## chalcopyrite cadmium germanium diarsenide, at the r2SCAN+rVV10 geometry
QSGW with the vertex results
calculated smallest direct gap: 0.58 eV
measured: band gap = 0.57 eV

## LiSrAlF6 in P-31c
BLYP results
calculated smallest direct gap: 7.31 eV
measured: optical gap = 10.4 eV (optical absorption edge)